LaRh3Si2 (Imma): theory against experiment

Debye temperature: experiment: 428 K (orthorhombic ErRh3Si2 type, ceramic, calorimetric, low-temperature specific heat) | calculated: DFT-r2SCAN 433 K
Band gap: experiment: 0 eV (a metal, no gap) | calculated: DFT-r2SCAN 0.00 eV; r2SCAN+rVV10 0.00 eV